First-principles data

## H4Si3O4 [P21/c]
r²SCAN+D4 results
density: 1.88 g/cm³
energy above competing phases: 34 meV/atom

## KYHfTiO6 [No. 14]
a learned potential, on slabs that it relaxed and DFT didn't results
mean surface energy of the equilibrium shape, from slabs that a learned potential relaxed and DFT didn't: 0.54 J/m²
share of the equilibrium shape on its main form of face, from slabs that a learned potential relaxed and DFT didn't: 72 %
flatness of the equilibrium shape, from slabs that a learned potential relaxed and DFT didn't: 4.46
elongation of the equilibrium shape, from slabs that a learned potential relaxed and DFT didn't: 1.15
sphericity of the equilibrium shape, from slabs that a learned potential relaxed and DFT didn't: 0.62

## Hf3WN6 [Ia-3]
r2SCAN results
bulk modulus: 249 GPa

## CaGe2O5 [No. 2]
HSE06 results
volume: 11 Å³/atom
lab value: volume = 11.35 Å³/atom (diffraction)

## La7Al8ThO24 [No. 155]
r2SCAN results
energy of formation: -3.6 eV/atom

## Sr4Mg2WTeO12 [P-1], (111) surface
r²SCAN+rVV10 results
surface energy: 1.6 J/m2

## Mg2CdB30C6N24 [No. 147]
r2SCAN results
density: 2.48 g/cm³
energy above competing phases: 88 meV/atom
cohesive energy: 6.57 eV/atom

## Na7SrAl8O15N [P1]
r2SCAN results
hole self-trapping energy: 0.97 eV
depth of the self-trapped hole's level: 2.00 eV

## Sr3Cu2Mo4O16 [No. 2], (001) surface plane
r2SCAN results
remark: on (001), S next to Cu, H to O
barrier to splitting adsorbed H2S in r2SCAN: 0.22 eV
transition-state energy for splitting H2S in r2SCAN: -0.5 eV
energy of H2S's fragments side by side in r2SCAN: -0.57 eV

## Mo3Te4 [No. 148], (10-11) surface plane
r2SCAN results
remark: on (10−11), next to Mo and Te
energy of H2's fragments side by side in r2SCAN: 0.22 eV

## Sc2CF [No. 141]
PBEsol results
energy of formation: -1.7 eV/atom

## BaTeSe2 [No. 113]
r²SCAN+rVV10 results
net moment: 0.0 μB/atom

## TaCo6Be [Fm-3m]
r2SCAN results
volume: 11 Å³/atom

## TlRh2O4 [No. 227]
r2SCAN results
net moment: 0.0 μB/atom

## Ba2IrO3 [No. 71]
r2SCAN results
net moment: 0.0 μB/atom

## CdCl2 [No. 58]
r²SCAN+rVV10 results
calculated least direct gap: 3.48 eV
lab value: CdCl2 (R-3m): band gap = 6.4 eV (single crystal, near-normal-incidence reflectance)